DFT results

## Ni2Pd4Ge3 (space group Amm2), -2% (001) biaxial strain
r²SCAN results
volume: 13.9 Å³/atom

## perovskite potassium tantalate, +2% (110) biaxial strain
GGA-PBEsol results
volume: 13.1 Å³/atom
experiment: unstrained KTaO3 (Pm-3m): volume 12.69 Å³/atom (298 K, diffraction)

## TiMnPtZn (space group I-4m2)
GGA-PBEsol results
volume: 13.8 Å³/atom

## TiTaNiCu2 (space group P4/nmm), -3.6% (110) biaxial strain
PET-OMat-S (machine-learned potential) results
volume: 13.3 Å³/atom